Calculated properties

Calculations on baddeleyite (zirconium dioxide) with PBE0@PBE yield a calculated E_g (direct) of 6.375 eV. In the lab, it shows a smallest direct gap of 5.3 eV (monoclinic, electron energy loss spectroscopy).
Calculations on a tellurium substitutional on antimony in In₃P₂Sb (P3m1) (1 out of 4) with DFT (PBE) yield a unit-cell parameter a of 4.387 Å, a unit-cell edge length c of 10.80 Å, an average distance from the dopant site to its 4 nearest neighbors of 2.920 Å and an atomic volume change ΔΩ/Ω_0 of 1.290 %.